Simulation summary

When cubic indium phosphide (#216) (+2% (001) biaxial strain, out-of-plane dimension fixed) is calculated with Vashishta (force field) (remark: without LO-TO splitting), the highest-frequency Γ mode without LO–TO splitting is 290 cm^-1. Measurements on unstrained InP (zinc blende, F-43m) find a highest zone-centre phonon of 305 cm⁻¹ (single crystal, 300 K, Raman scattering).
When GeSi7 (Cm) (at 1.5 GPa) is calculated with PET-MAD-S 1.6 (machine-learned potential) (remark: without LO-TO splitting), the highest-frequency Γ mode without LO–TO splitting is 513 cm^-1.